Computed values

Compound & Space group & System & Functional & Remark & Result & observed \\
\hline
2H-SnS$_{2}$ & P$\bar{3}$m1 & - & DFT (r2SCAN) & - & formation enthalpy -0.49 eV atom⁻¹ & formation enthalpy = -154 kJ/mol (298 K) \\
cubic SrTiO$_{3}$ & - & - & SCAN & - & computed smallest valence-to-conduction band separation at the same k-point 2.65 eV & smallest direct gap = 3.75 eV (perovskite, ellipsometry) \\
paraelectric SbSI & Pnma & r2SCAN+rVV10 optimized structure & DFT (r2SCAN) & - & ε$_{∞}$ 9.06 & SbSI (phase not stated): electronic permittivity = 10 (along c, 295 K) \\
CrB-type NbB & Cmcm & - & AM05 & - & longitudinal elastic wave velocity 8.60 km s⁻¹; transverse sound velocity v$_{t}$ 5.30 km s⁻¹; θ$_{D}$ 777 K & Debye temperature = 566 K (calorimetric, traces of Nb3B2, low-temperature specific heat) \\
tetragonal scheelite BiVO4 & I41/a & - & revPBE+D3 & - & a-axis length 5.134 angstrom; cell length c 11.681 angstrom & a = 5.147, c = 11.722 Å (tetragonal scheelite type) \\
orthorhombic CeNiC$_{2}$ & Amm2 & - & r²SCAN+D4 & in its own antiferromagnetic order & net magnetic moment μ 0.00 Bohr magnetons per atom & - \\
cubic Bi$_{12}$TiO$_{20}$ & I23 & r²SCAN-relaxed geometry & mTASK & - & computed VBM–CBM gap 3.95 eV & band gap = 3.1 eV (optical absorption edge) \\
monoclinic ErCl$_{3}$ & C2/m & - & optB88-vdW & - & average volume per atom 29.2 Å³ per atom & - \\
δ-Y$_{2}$S$_{3}$ & - & r²SCAN-relaxed geometry & r²SCANh & - & computed VBM–CBM gap 2.45 eV & band gap = 2.58 eV (monoclinic) \\
Nowotny–Juza LiCdP & - & - & B3LYP & - & computed VBM–CBM gap 1.53 eV & band gap = 1.3 eV (half-Heusler) \\
D023 ZrAl$_{3}$ & - & - & revPBE+D3 & - & a-axis length 3.946 angstrom; cell length c 16.973 angstrom & a = 4.014, c = 17.315 Å (powder X-ray diffraction) \\
orthorhombic KGaSnSe$_{4}$ & I222 & r2SCAN+rVV10 optimized structure & GLLB-SC & - & computed smallest valence-to-conduction band separation at the same k-point 3.07 eV & KGaSnSe4 (γ, cubic, Pa-3): band gap = 2.1 eV \\
LaSbS2Br2 & P21/c & - & DFT (r2SCAN) & - & average volume per atom 29.6 Å³ per atom & volume = 28.48 Å³/atom (diffraction) \\
rhombohedral Tl$_{3}$AsSe$_{3}$ & R3m & - & BLYP & it relaxed far from the starting structure & a-axis length 10.609 angstrom; cell length c 8.747 angstrom & a = 9.8, c = 7.08 Å \\
trippkeite CuAs$_{2}$O$_{4}$ & - & - & B3LYP, Reuss's bound, as under hydrostatic pressure & - & bulk modulus K 8 GPa & - \\
D024 TiNi$_{3}$ & - & - & rev-vdW-DF2 & - & c$_{33}$ 375 GPa; c$_{44}$ 87.2 GPa; c$_{66}$ 106 GPa & - \\
orthorhombic BiPS$_{4}$ & Ibca & - & LAK & - & average volume per atom 26.0 Å³ per atom & volume = 24.13 Å³/atom (diffraction) \\
CsSbS2 & P21/c & - & optB88-vdW & - & formation enthalpy -0.85 eV atom⁻¹ & - \\
kyawthuite (BiSbO4) & C2/c & - & BEEF-vdW & - & a-axis length 12.202 angstrom; unit-cell parameter b 5.003 angstrom; cell length c 5.638 angstrom; unit cell parameter beta 104.49 ° & b = 4.878 Å (single crystal, single-crystal XRD, on the paper's own axes) \\
tetragonal BaMn$_{2}$P$_{2}$ & I4/mmm & - & r²SCAN+D4 & - & a-axis length 4.020 angstrom; cell length c 13.009 angstrom & a = 4.038, c = 13.065 Å (ThCr2Si2-type tetragonal, 300 K, powder XRD) \\
orthorhombic CdSb & Pbca & - & vdW-DF-cx & - & c$_{33}$ 71.5 GPa; c$_{44}$ 11.6 GPa; c$_{66}$ 19.8 GPa & - \\
tetragonal Pt$_{2}$Si & I4/mmm & - & revTPSS & - & a-axis length 3.933 angstrom; cell length c 5.918 angstrom & a = 3.948, c = 5.963 Å (diffraction) \\
A15 V$_{3}$Sn & Pm$\bar{3}$n & - & OFR2 & - & formation enthalpy -0.09 eV atom⁻¹ & formation enthalpy = -66.9 kJ/mol (cubic, 298 K) \\
tetragonal BaO$_{2}$ & - & at the r2SCAN+D4 geometry & DFT (r2SCAN) & of the electrons alone, at long wavelengths & optical refractive index 1.84; linear birefringence 0.0727 & refractive index = 1.775 (at 589 nm, middle principal value) \\